{"compound": "Ga₂AlBN₄", "space_group": "No. 6", "method": "DFT (PBEsol)", "formation energy from the elements [eV per atom]": -0.84}
{"compound": "IrSi", "space_group": "F-43m", "system": "at 12 GPa", "method": "MS2", "volume [A^3/atom]": 17.5, "expt.": "IrSi (Pnma) at ambient pressure: volume = 13.99 Å³/atom (diffraction)"}